Calculated properties

Experiment gives unstrained LaPd2Si2 (I4/mmm) a band gap of 0 eV (a metal, no gap). We ran PBE on LaPd2Si2 (I4/mmm) (+1.5% biaxial strain in the (001) plane, other dimensions held) and found that its computed E_g is 0.00 eV.